Crystal; Space group; System; Method; Remark; Result; lab value
HORb; P4mm; -; DFT-r2SCAN; -; magnetic moment 0.00 μB/atom; -
Rh16Sn6Si7; Fm-3m; -; DFT-r2SCAN; -; "theoretical density 9.84 g/cm³; ΔE vs. competing phases 180 meV per atom; cohesive energy 5.33 eV/atom; N(EF) 0.38 per eV per atom"; -
Li2MoNF5; P-1; -; DFT-r2SCAN; -; magnetic moment 0.00 μB/atom; -
AlCo₄Sc₃; I4/mmm; -; DFT-PBE; -; magnetic moment 0.00 μB/atom; -
Ba₄O₈SnZr; Cmmm; -; derived from the RPA on the volume (on PBEsol's orbitals); -; density calculated in the random-phase approximation 6.34 g/cm³; -
SiTiZr; Pnma; -; DFT-r2SCAN; -; atomic volume 17.8 Å³ per atom; -
Sr2PH; R-3m; -; DFT-r2SCAN; -; atomic volume 26.6 Å³ per atom; -
CsF₄Fe; P4/nmm; -; r²SCAN+U fit to orders, Monte Carlo; -; Néel temperature from energy mapping 173 K; Néel temperature = 160 K
Pt2B; Imm2; no spin; DFT-r2SCAN; -; "theoretical density 16.68 g/cm³; cohesive energy 6.10 eV/atom; N(EF) 0.351 per eV per atom"; -
elpasolite F₆NaRb₂Yb; -; -; DFT-PBEsol; the magnetic order is undecided; magnetic moment 0.10 μB/atom; -
Au₇Cu; C2/m; -; DFT-r2SCAN; -; atomic volume 17.1 Å³ per atom; -
BaPr2MnS5; I4/mcm; -; DFT-PBE; -; ΔEf -1.77 eV/atom; -
MnSiO3; R-3; -; r²SCAN+U; -; magnetic moment 0.00 μB/atom; -
B8 MnO; -; double counting: following, kelvin: 600; PBEsol+DMFT at 600 K, paramagnetic; -; "DMFT band gap in the paramagnetic phase 3.2 eV; largest PM-state long-lived site magnetic moment along one axis calculated with DMFT 4.8 Bohr magnetons; maximum root-mean-square z component of the instantaneous local moment in DMFT 4.85 Bohr magnetons"; MnO (Fm-3m): band gap = 3.6 eV (298 K)
F₆HgK₂Pd; Fm3̄m; -; DFT-HSE06; -; computed minimum direct band gap 2.66 eV; -
Re₃RuSiV₃; R3̄m; without spin polarization; DFT-r2SCAN; -; atomic volume 13.4 Å³ per atom; -
CuNaTe; P4̄3m; -; DFT-HSE06; -; computed E_gap 1.76 eV; -
Sr2CuOsO6; I4/m; -; DFT-r2SCAN; -; ΔEf -1.97 eV/atom; -
Be₂CaN₂; I4/mcm; -; r²SCAN+rVV10; -; atomic volume 10.4 Å³ per atom; volume = 10.64 Å³/atom (diffraction)
Ba₂MoO₆V; Fm3̄m; -; DFT-r2SCAN; -; ΔEf -2.84 eV/atom; -
MnRhSb; P4/nmm; -; DFT-PBE; -; magnetic moment 1.22 μB/atom; MnRhSb (C1_b half-Heusler, F-43m): saturation moment per atom = 1.21 μB
O₅Re₂; C2/c; -; DFT-PBE; -; atomic volume 11.5 Å³ per atom; -
Ba₃LaSb₃; R3c; -; DFT-r2SCAN; -; "theoretical density 5.53 g/cm³; ΔE vs. competing phases -26 meV per atom; cohesive energy 3.92 eV/atom"; -
CeCoF₆; R3̄; -; r²SCAN+U; -; incompressibility 9 GPa; -